Computed values

When GeSi7 (I-42m) (+3% biaxial strain in the (001) plane) is calculated with DFT (r2SCAN), the lattice parameter along the a axis is 5.629 Å, the unit-cell parameter c is 10.69 Å, the mass per unit volume is 2.640 g cm⁻³, the mean nearest-neighbour distance is 2.389 Å, the shortest Ge–X distance (X in the first shell) is 2.429 Å and the longest Ge bond length in the first coordination shell is 2.429 Å. We ran OFR2 on Hf2Nb2CN3 (P4mm) and found that its DOS within ~0.2 eV of E_F is 0.344 states/eV per atom. When r-BN (R3m, rhombohedral) (uniaxial strain ∥ [112̄0]: -1%) is calculated with rev-vdW-DF2 (remark: without LO-TO splitting), the highest-frequency Γ mode without LO–TO splitting is 1370 cm-1. Measurements on unstrained BN (rhombohedral, ABC stacking, R3m) find a highest zone-centre phonon of 1366 cm⁻¹ (powder, Raman spectroscopy). We ran HSEsol on diamond (C) (under biaxial strain of +1.5% in the (110) plane) and found that its calculated energy band gap is 5.05 eV. In experiments on unstrained C (diamond II, Fd-3m), the band gap is 5.47 eV.